DFT results

| Compound | Space group | Theory | Remark | ΔHf [eV per atom] | expt. |
|---|---|---|---|---|---|
| cubic InAg₇ | No. 225 | PBEsol | - | -0.04 | - |
| Cu3In2 | P-3m1 | MACE-MPA-0 (machine-learned potential) | - | 0.04 | - |
| ZnNbPt2 | P4/mmm | LAK | - | -0.69 | - |
| tetragonal AlCuNi₂ | No. 119 | BEEF-vdW | - | -0.33 | AlCuNi2 (alloy, Pm-3m): formation enthalpy = -155.6 kJ/mol (high-temperature direct reaction calorimetry) |
| tetragonal Al₄AsTe₃ | No. 139 | r2SCAN | - | -0.21 | - |
| orthorhombic Sc₂La₃P₄As | No. 71 | PBEsol | - | -1.43 | - |
| hexagonal Hf₂NSe | No. 194 | SCAN | doubtful: it includes the strain energy of another functional's geometry | -1.47 | - |
| monoclinic Ru₂O₅ | No. 12 | RPA@r2SCAN | doubtful: it includes the strain energy of another functional's geometry | -0.70 | - |